BaMgTe2O7 (space group Ama2) by r2SCAN shifted to the HSE06 gap → refractive index at 589 nm (along a) 1.98, refractive index at 589 nm (along b) 1.91, refractive index at 589 nm (along c) 2.01
C3H10CdCl3N (space group Pnma) by r2SCAN+rVV10 → electrons per atom (filled shells, C 2p) 3.1, band centre from the valence band top (filled shells, C 2p) -4.23 eV, electrons per atom (filled shells, Cl 3p) 5.7, band centre from the valence band top (filled shells, Cl 3p) -0.92 eV
lithium rhodium niobium oxide (Li4RhNbO6) (space group No. 5) by r2SCAN meta-GGA → mean Bader basin volume (Li) 2.9 Å³, mean Bader basin volume (Rh) 11.6 Å³, mean Bader basin volume (Nb) 8.7 Å³, mean Bader basin volume (O) 12.8 Å³
Na3LaSm2Se6 (space group C2/m) by r2SCAN+rVV10 (remark: 4f levels left out) → energy above hull 2 meV/atom, density 5.08 g/cm³
Bi3O4F (space group No. 166) by r2SCAN meta-GGA → electrons per atom (filled shells, Bi 6s) 1.8, band centre from the valence band top (filled shells, Bi 6s) -8.28 eV, electrons per atom (filled shells, Bi 6p) 1.3, band centre from the valence band top (filled shells, Bi 6p) -3.72 eV, electrons per atom (filled shells, O 2p) 5.0, band centre from the valence band top (filled shells, O 2p) -2.51 eV
intermetallic Pd2HfIn (space group No. 123) by r2SCAN meta-GGA → resistivity times mean free path along worst axis 23.3 ×10⁻¹⁶ Ω m²
CdBr2·2H2O (space group No. 12) by r2SCAN+rVV10 → quadrupole coupling size (Br) 87.9 MHz, highest NQR line (Br) 45.9 MHz
GdCu4Ag (space group F-43m) by r2SCAN meta-GGA → permittivity at 633 nm (ε1) -6.0, permittivity at 633 nm (ε2) 21
intermetallic MgPd2Bi (space group No. 123) by r2SCAN meta-GGA → interband ε2 (3 eV) 11, interband ε2 (5 eV) 6.6
Fe3Pd3Pt2 (space group Pmmm) by r2SCAN meta-GGA → states at the Fermi level 0.53 per eV per atom
elpasolite Cs2KYbF6 by r2SCAN meta-GGA → distance to the next valence band of its spin 0.00 eV, distance to the valence top of the other spin 0.96 eV
silver copper oxide (Ag2Cu2O3) (space group No. 141) by r2SCAN meta-GGA → volume 13.2 Å³/atom [experimental value: volume = 13.22 Å³/atom (diffraction)]